Calculated properties

DFT (r2SCAN) predicts that ZrRuSi (P-62m) has a volume of 15.9 Å³ per atom. In the lab, it shows a volume of 15.78 Å³/atom (diffraction).
DFT (r2SCAN) predicts that orthorhombic Ir3Rh3Pt2Al8 (Fmm2) (Fmm2 ordering, 43% unlike pairs) has a volume of 13.6 Å³ per atom.